Calculated properties

## V3NbAl2N2 (space group P3m1), -3% biaxial strain in the (11-20) plane
r²SCAN results
volume: 11.7 Å³/atom

## CuCoAl (space group P-62m), on the lattice of TiCoAl
PBEsol results
net magnetic moment: 0.11 μB/atom

## WZ InP
r²SCAN results
volume: 25.7 Å³/atom
lab value: InP (F-43m): volume = 25.03 Å³/atom (diffraction)

## Pt2Zn4GaSi (space group P-6m2)
r²SCAN results
density: 10.14 g/cm³
mean distance to the nearest neighbour: 2.529 Å
lattice constant a: 4.199 Å
lattice constant c: 8.036 Å
mean distance from the Ga site to its 3 nearest neighbours: 2.424 Å

## MgHg3S4 (space group P-43m)
MACE-MPA-0 (machine-learned potential) results
formation energy: -0.45 eV/atom

## MgTi3Ru4 (space group R-3m), on the lattice of MgTi3Fe4
AM05 results
density of states within about 0.2 eV of the Fermi level: 0.692 states/eV per atom

## KHg2PSe4 (space group I222)
SevenNet-l3i5 (machine-learned potential) results
remark: doubtful: it relaxed to a cell whose proportions differ from the given one's by over 8%
formation energy: -0.37 eV/atom

## Ca4ZnO5 (space group I4)
PBEsol results
volume: 12.8 Å³/atom

## MnGeN2 (space group R-3m)
r²SCAN results
remark: not the ground state
volume: 10.7 Å³/atom

## SC16 GaAs, +2.4% biaxial strain in the (001) plane
r²SCAN results
volume: 21.8 Å³/atom
lab value: unstrained GaAs (F-43m): volume = 22.59 Å³/atom (diffraction)

## Pt8Zr (space group I4/mmm)
r²SCAN results
formation energy: -0.55 eV/atom

## SnGeTe4 (space group P-42c)
MACE-MPA-0 (machine-learned potential) results
shear modulus (Hill average): 6.52 GPa
Young's modulus (Hill average): 17.26 GPa
elastic constant C11: 18.93 GPa
elastic constant C12: 11.81 GPa
elastic constant C13: 17.47 GPa
elastic constant C33: 29.11 GPa

## Fe3Co4Ga2 (space group P-3m1)
SevenNet-l3i5 (machine-learned potential) results
bulk modulus: 154 GPa

## HfFeIr2 (space group P4/mmm)
PBEsol results
bulk modulus: 248 GPa

## Zn3CuS4 (space group P-43m), +2% uniaxial strain along [111]
r²SCAN results
lattice constant a: 5.351 Å
density: 4.207 g/cm³
mean distance to the nearest neighbour: 2.298 Å
shortest distance from S to its first shell of neighbours: 2.281 Å
longest distance from S to its first shell of neighbours: 2.337 Å
mean transverse strain: -0.579 %

## MgTe (space group P42/mnm), -1% uniaxial strain along [100]
r²SCAN results
onset of strong absorption (10 per μm): 3.890 eV
reflectance at 589 nm: 16.87 %
refractive index at 589 nm: 2.394
extinction coefficient at 589 nm: 0.000
refractive index at 193 nm: 1.781
extinction coefficient at 193 nm: 2.232

## AgGaTe2 (space group Amm2)
LDA results
density of states within about 0.4 eV of the Fermi level: 0.281 states/eV per atom

## Y2ScZn6Al6 (space group Fmmm), +1.2% uniaxial strain along [001]
PBEsol results
density of states within about 0.4 eV of the Fermi level: 0.290 states/eV per atom
energy relative to the unstrained cell: 1.179 meV/atom
uniaxial stress, positive in tension: 1.572 GPa

## Sc2BC2 (space group I4/mmm), +1.5% biaxial strain in the (001) plane
LDA results
volume: 11.5 Å³/atom

## Mn3Sn (space group P63/mmc)
PBEsol results
calculated band gap: 0.00 eV

## Re2SSeTe2 (space group P3m1)
LDA results
density of states within about 0.2 eV of the Fermi level: 0.888 states/eV per atom

## LiNbRuPb (space group F-43m)
r²SCAN results
elastic constant C44: 64.82 GPa
Poisson's ratio (Hill average): 0.340
longitudinal speed of sound in a polycrystal: 4.649 km/s
transverse speed of sound in a polycrystal: 2.291 km/s
elastic Debye temperature: 301.9 K

## MgBeSi2P4 (space group I-4)
r²SCAN results
elastic constant C13: 66.59 GPa
elastic constant C33: 138.0 GPa
elastic constant C44: 67.58 GPa
Poisson's ratio (Hill average): 0.255
longitudinal speed of sound in a polycrystal: 8.183 km/s
transverse speed of sound in a polycrystal: 4.694 km/s

## VRhCoIr (space group Pmmm), -1.6% biaxial strain in the (001) plane
r²SCAN results
lattice constant a: 3.549 Å
lattice constant b: 3.682 Å
lattice constant c: 3.816 Å
density: 13.49 g/cm³
mean distance to the nearest neighbour: 2.557 Å
shortest distance from Co to its first shell of neighbours: 2.557 Å

## L12 Ni3Si
PBEsol results
bulk modulus: 241 GPa

## In3GaAs2Sb2 (space group P3m1)
HSE06 results
calculated band gap: 0.00 eV

## Pt2NiCuAl6 (space group P3m1)
vdW-DF2 results
remark: doubtful: it includes the strain energy of another functional's geometry
formation energy: -0.66 eV/atom

## Fe2Co3Ga (space group C2/m)
r²SCAN results
density of states within about 0.2 eV of the Fermi level: 0.460 states/eV per atom
spin polarisation near the Fermi level: -39.76 %
largest spin moment on one atom: 2.804 μB

## BaCuZnGe2 (space group I-4m2)
BEEF-vdW results
density of states within about 0.2 eV of the Fermi level: 0.329 states/eV per atom

## Sc3SbIn2F14 (space group Imm2)
PET-MAD-S 1.6 (machine-learned potential) results
volume: 15.1 Å³/atom

## Ge3Bi2Se2Te4 (space group R3m)
r2SCAN+rVV10 results
remark: doubtful: the gap is so narrow that the bands may be crossed or inverted
calculated smallest direct gap: 0.387 eV

## Ru2RhNi2Ga5 (space group R-3m), +0.5% uniaxial strain along [0001]
r²SCAN results
reflectance at 589 nm: 48.46 %
refractive index at 589 nm: 2.689
extinction coefficient at 589 nm: 2.695
refractive index at 193 nm: 2.471
extinction coefficient at 193 nm: 2.203